DFT results

PBEsol predicts that VAs [P63/mmc, No. 194] has a density of states within about 0.2 eV of the Fermi energy of 0.651 states/eV per atom, an average Fermi velocity of 2.205 10⁵ m/s, a ħω_p (directional average) of 2.746 eV, an intraband plasma frequency ω_p (E ∥ ab) of 2.529 eV, a ħω_p,c of 3.135 eV and a product of resistivity and electron mean free path, averaged over directions of 16.89 10⁻¹⁶ Ω m². r²SCAN predicts that TaVN2 [P-6m2] has a minimum optical phonon frequency ω_min at the Γ point (imaginary modes negative) of 172.0 1/cm, a phonon-induced electrical resistivity parallel to the basal plane at 300 K of 28.41 μΩ cm, a 300 K lattice-scattering resistivity along c of 24.17 μΩ cm, an electron-phonon interaction constant lambda of 0.214 and an electronic mean free path at T = 300 K of 10.62 nm. PBE gives rock-salt TiN [Fm-3m, No. 225] a volume of 10 Å³ per atom. Experimentally, it has a volume of 9.51 Å³/atom (diffraction). PBEsol gives ZrNbN [P3m1, No. 156] a density of states within about 0.2 eV of the Fermi energy of 0.345 states/eV per atom, an average Fermi velocity of 3.288 10⁵ m/s, a G_VRH of 98.04 GPa, a VRH Young's modulus of 254.9 GPa, an elastic tensor component C11 of 378.9 GPa and an elastic tensor component C12 of 133.7 GPa.